Q: What does r2SCAN+D3(BJ) give for SeO2 [P42/mbc] (at 1.5 GPa)?
A: The average volume per atom is 13.9 Å³ per atom.
In the lab, SeO2 (P42/mbc) at ambient pressure shows a volume of 14.75 Å³/atom (286 K, diffraction).

Q: What does vdW-DF2 give for Rb₂Cu₂STe [Amm2, orthorhombic]?
A: The electron effective mass m* is 0.36 m_0.

Task: estimate the rev-vdW-DF2 result for NbSn₂S₃Se₃ [R3, rhombohedral].
Answer: DOS within ~0.2 eV of EF 0.244 states/eV per atom

Task: estimate the PET-OMat-S (machine-learned potential) result for Os4Al [I4/m].
Answer: formation enthalpy 0.05 eV per atom

Q: What does HSE06 give for UAuP₂ [I4/mmm, tetragonal] (remark: doubtful)?
A: The magnetic moment per atom is 0.49 μB per atom.

Q: What does RPA@r2SCAN give for SrPt₂GaAl [I4̄m2, tetragonal]?
A: The formation enthalpy is -0.91 eV per atom.

Task: estimate the r²SCAN result for Ru₄Ni₅ [I4/m, tetragonal].
Answer: magnetic moment per atom 0.45 μB per atom

Q: What does r²SCAN give for Pt2Cu3Al2 [R3m]?
A: The formation enthalpy is -0.25 eV per atom.